Simulation summary

- Cs<sub>3</sub>BO<sub>3</sub> (P-1), no spin: DFT (PBE) mass density 4.12 g/cm^3, cohesive energy (E<sub>coh</sub>) 4.38 eV/atom
- BaB<sub>2</sub>O<sub>3</sub>F<sub>2</sub> (P31m): r2SCAN meta-GGA average volume per atom 10.9 Å3/atom
- CuPO<sub>4</sub> (C2/c): r2SCAN meta-GGA theoretical minimum direct band gap 0.96 eV
- Be2NI (P-421m): r2SCAN+rVV10 average volume per atom 18.1 Å3/atom
- GdVWO<sub>6</sub> (P2<sub>1</sub>): r2SCAN meta-GGA average volume per atom 12.4 Å3/atom
- KBiS2 (I41/amd): HSE06+D3 theoretical minimum direct band gap 1.49 eV, mass density 5.17 g/cm^3, formation energy with respect to competing phases 117 meV atom⁻¹; vs measured: KBiS2 (alloy, Fm-3m): band gap 1.23 eV (diffuse reflectance)
- LiPbF3 (Cmcm): r2SCAN meta-GGA average volume per atom 14.1 Å3/atom
- LiV(PO<sub>4</sub>)F<sub>2</sub> (P-1): r2SCAN+U mass density 2.44 g/cm^3, formation energy with respect to competing phases 22 meV atom⁻¹
- ScHS<sub>2</sub> (Cmc2<sub>1</sub>): G0W0 with the Bethe-Salpeter equation (from r2SCAN) (remark: estimated for the indirect exciton, with the direct one at 3.19 eV) theoretical E<sub>g</sub>^opt (G0W0+BSE) 2.63 eV
- Nb<sub>3</sub>SeI<sub>7</sub> (P3m1): HSE06 hybrid DFT theoretical minimum direct band gap 1.18 eV
- TlPd<sub>2</sub>MoF<sub>6</sub> (Fm-3m): r2SCAN+U maximum local magnetic moment 4.10 Bohr magnetons, net magnetization 0.37 T, ferromagnetic stabilization energy relative to the lowest competing magnetic order 80 meV per magnetic atom
- HfNiBe (P-62m): r2SCAN meta-GGA theoretical band gap 0.00 eV
- Pd<sub>3</sub>In (P6<sub>3</sub>/mmc): DFT (PBE) mass density 10.93 g/cm^3, cohesive energy (E<sub>coh</sub>) 3.79 eV/atom, DOS(E<sub>F</sub>) 0.63 per eV per atom
- KNiPO<sub>4</sub> (Pna2<sub>1</sub>): r2SCAN+U mass density 3.29 g/cm^3, formation energy with respect to competing phases 52 meV atom⁻¹
- Cu<sub>2</sub>TcCl<sub>6</sub> (R-3): r2SCAN+rVV10 average volume per atom 21.1 Å3/atom
- Os2Al (I4/mmm): r2SCAN meta-GGA mass density 16.49 g/cm^3, formation energy with respect to competing phases 170 meV atom⁻¹, cohesive energy (E<sub>coh</sub>) 6.76 eV/atom, DOS(E<sub>F</sub>) 0.75 per eV per atom